At the rVV10 level, orthorhombic AuAlHf2O6 in #25 (5 GPa) shows a theoretical smallest direct gap of 0.713 eV.
According to r2SCAN, tetragonal La2CH2 in #119 (4 GPa) has a change in volume of -10.95 %.
At the GFN1-xTB (tight binding) level, monoclinic ordered In0.5Ga1.5O3 in #8 (6 GPa) shows a volume of 11.7 Å³/atom.
At the PBE level, trigonal Ta3Nb4TiC4 in #156 (remark: doubtful: it includes the strain energy of another functional's geometry) shows an energy of formation of -0.60 eV/atom.
According to PBEsol, trigonal ordered Ge0.25Si0.75 in #156 (under biaxial strain of +2.4% in the (0001) plane) (remark: without LO-TO splitting) has a top optical phonon of 465 cm-1. Experimentally, Ge0.25Si0.75 (diamond-type random alloy, Fd-3m) has a highest zone-centre phonon of 502 cm⁻¹ (film, 300 K, Raman scattering).
At the r2SCAN level, CsCl-type cesium auride in #221 (remark: without LO-TO splitting) shows a top optical phonon of 58 cm-1.
At the PET-MAD-S 1.6+D3(BJ) (machine-learned potential) level, hexagonal ordered WSe1.5Te0.5 in #187 (ordered P3m1 structure with 15% unlike-atom pairs) shows a shear modulus (Hill average) of 28.53 GPa, a Young's modulus (Hill average) of 70.54 GPa, a highest zone-centre vibration of the computed cell of 308.4 cm⁻¹, an energy relative to the P3m1 order with 6% unlike pairs of -0.162 meV/atom and a Poisson's ratio (Hill average) of 0.236.
According to rVV10, trigonal In2B4N3Sb3 in #156 has a density of states within about 0.4 eV of the Fermi level of 0.213 states/eV per atom.
According to AM05, monoclinic InGaSiO4 in #12 has a density of states within about 0.4 eV of the Fermi level of 0.161 states/eV per atom.
At the HSEsol level, a two-dimensional (2D) nanosheet of ordered Zr0.5Ti0.5SnS4 (isotropic in-plane strain of +0.75%) shows a theoretical band gap of 1.64 eV.
According to PBEsol, MgCu2Se2 in P-4m2 has a bulk modulus of 69 GPa.
At the r2SCAN+rVV10 level, orthorhombic barium zinc fluoride in #36 shows an energy of formation of -3.45 eV/atom.
At the LDA level, zinc-blende aluminum antimonide (under biaxial strain of +1.5% in the (001) plane) shows an energy relative to the unstrained cell of 3.077 meV/atom and a mean in-plane stress, positive in tension of 1.171 GPa.
According to PBE, tetragonal lead titanate in #99 (under uniaxial strain of +2.4% in the [100] direction) has an energy relative to the unstrained cell of 2.918 meV/atom and a uniaxial stress, positive in tension of 2.784 GPa.
According to SevenNet-0 (machine-learned potential), Cd2SeTe in P-4m2 has a shear modulus (Hill average) of 9.79 GPa, a Young's modulus (Hill average) of 26.96 GPa, an energy relative to the P3m1 structure of -5.53 meV/atom, a Poisson's ratio (Hill average) of 0.377, a longitudinal speed of sound in a polycrystal of 3.023 km/s and a transverse speed of sound in a polycrystal of 1.344 km/s.
According to r2SCAN+rVV10, trigonal ordered In0.75Ga0.25Se0.75S0.25 in #156 (under biaxial strain of -3% in the (0001) plane) has a mean electron mass of 0.15 m_e.
According to r2SCAN, monoclinic ordered Sn0.5Si0.5O2 in #14 has a lattice constant a of 5.269 Å, a lattice constant b of 4.537 Å, a lattice constant c of 5.284 Å, a density of 5.960 g/cm³, a mean distance to the nearest neighbour of 1.818 Å and a β of the conventional cell of 111.6 °.
According to r2SCAN, full-Heusler Ru2HfSn has a bulk modulus of 221 GPa.
At the PBEsol level, SiSe2 in I-42d shows a mean electron mass of 0.51 m_e.
At the PBE+SOC level, trigonal ordered Ge0.625Si0.375 in #156 (remark: doubtful: it includes the strain energy of another functional's geometry) shows an energy of formation of 0.03 eV/atom.
According to BKS (force field), stishovite (silica) in #136 (+4.5% [110] uniaxial strain, lateral dimensions fixed) has an energy relative to the unstrained cell of 29.66 meV/atom and a uniaxial stress, positive in tension of 25.33 GPa.
At the r2SCAN+D3(BJ) level, Ga3AlB2N6 in Cm shows a theoretical smallest direct gap of 1.843 eV.
According to r2SCAN, BaPbZr2O6 in Pmm2 (-1.5% biaxial strain in the (100) plane) has a mean electron mass of 0.73 m_e.
According to PET-OMAD-S+D3(BJ) (machine-learned potential), rhombohedral LiSbS3 in #161 has an elastic constant C44 of 34.06 GPa, a Poisson's ratio (Hill average) of 0.271, a longitudinal speed of sound in a polycrystal of 4.840 km/s, a transverse speed of sound in a polycrystal of 2.714 km/s and an elastic Debye temperature of 337.2 K.
At the PET-OMAD-S (machine-learned potential) level, CuAu-type In0.5Ga0.5P shows a bulk modulus of 71 GPa.
At the MACE-MPA-0 (machine-learned potential) level, FePtNi6 in P4/mmm (remark: without LO-TO splitting) shows a top optical phonon of 249 cm-1.
According to r2SCAN, orthorhombic TiP2S6 in #43 (remark: doubtful: it includes the strain energy of another functional's geometry) has an energy of formation of -0.72 eV/atom.
According to r2SCAN, hexagonal carbon dioxide in #180 has a lattice constant a of 4.246 Å, a lattice constant c of 4.623 Å, a density of 3.036 g/cm³, a mean distance to the nearest neighbour of 1.384 Å and a shortest distance from C to another atom of 1.384 Å. In experiments on CO2 (solid, Pa-3), the density is 1.627 g/cm³ (143 K).
At the r2SCAN level, rhombohedral ordered Mg0.2Cd0.2Zn0.6S in #160 shows a theoretical smallest direct gap of 2.081 eV.
According to EAM (force field), monoclinic PdNi7 in #12 has a shear modulus (Hill average) of 74.53 GPa and a Young's modulus (Hill average) of 195.8 GPa.
According to HSE06@PBE, a two-dimensional (2D) nanosheet of Bi3SbS3Te3 (isotropic in-plane strain of -1%) (remark: doubtful) has an electron affinity of 4.56 eV.
According to WC, cubic WAg in #221 has a density of states within about 0.2 eV of the Fermi level of 1.219 states/eV per atom and a mean Fermi velocity of 3.899 10⁵ m/s.